According to LDA, Mn4Co4CN [P4/mmm] has a net magnetization of 0.59 Bohr magnetons per atom.
According to GGA-PBE, tetragonal Co1 Fe2 Mn1 Ni8 [P4mm, tetragonal] has a net magnetization of 1.27 Bohr magnetons per atom.
According to PBE+U, orthorhombic Ba3 Cr2 La1 O8 [Amm2, orthorhombic] has a net magnetization of 0.07 Bohr magnetons per atom.
According to GGA-PBEsol, trigonal Al1 Co1 Cu2 [P3m1, trigonal] (remark: doubtful) has a net magnetization of 0.25 Bohr magnetons per atom.
According to GGA-PBE, rhombohedral Fe2 Ge1 Mn1 [R-3m, rhombohedral] (+3% biaxial strain in the (0001) plane) (remark: doubtful) has a net magnetization of 0.00 Bohr magnetons per atom. In experiments on unstrained Fe2 Ge1 Mn1 (hexagonal DO19, P63/mmc), the saturation moment per atom is 1.255 μB (5 K, vibrating sample magnetometry).
At the GGA-PBE level, trigonal Cr5 Te8 [P-3m1, trigonal] (+2% biaxial strain in the (0001) plane) shows a net magnetization of 1.10 Bohr magnetons per atom. In the lab, unstrained CrTe1.6 (alloy, C2/m) shows a saturation moment per atom of 0.9231 μB (saturation magnetization).
At the GGA-PBE level, Co21In2B6 [Fm-3m] shows a net magnetization of 0.74 Bohr magnetons per atom.
At the r²SCAN level, tetragonal Cs2 Mn6 O7 [P42/mnm, tetragonal] shows a net magnetization of 0.00 Bohr magnetons per atom.
According to AM05, rhombohedral Co1 Pd1 [R-3m, rhombohedral] (at 3 GPa) has a net magnetization of 1.07 Bohr magnetons per atom. Measurements on Co1 Pd1 (alloy, Fm-3m) at ambient pressure find a saturation moment per atom of 1.165 μB (magnetic induction).
At the GGA-PBEsol level, tetragonal ordered CoGe0.4Si0.6 [P4/mmm, tetragonal] (at 8 GPa) shows a net magnetization of 0.25 Bohr magnetons per atom.
At the BLYP level, rhombohedral Cl6 Mn1 Sn1 [R3, rhombohedral] shows a net magnetization of 0.62 Bohr magnetons per atom.
At the GGA-PBEsol level, tetragonal Cr3 P1 Sn1 [P-421m, tetragonal] (on the lattice of Cr3GeP) shows a net magnetization of 0.19 Bohr magnetons per atom.
At the GGA-PBEsol level, tetragonal Co1 Fe1 Mn1 Pt1 [P4mm, tetragonal] (+2.4% biaxial strain in the (100) plane, other dimensions held) (remark: doubtful) shows a net magnetization of 0.00 Bohr magnetons per atom.
At the rSCAN level, Hf2TiVO8 [P2/m] shows a net magnetization of 0.08 Bohr magnetons per atom.
According to PW91, V2SeTe3 [P3m1] has a net magnetization of 0.29 Bohr magnetons per atom.
According to PBE+U, orthorhombic B1 Gd1 Ge1 Ru2 [Cmcm, orthorhombic] has a net magnetization of 1.47 Bohr magnetons per atom.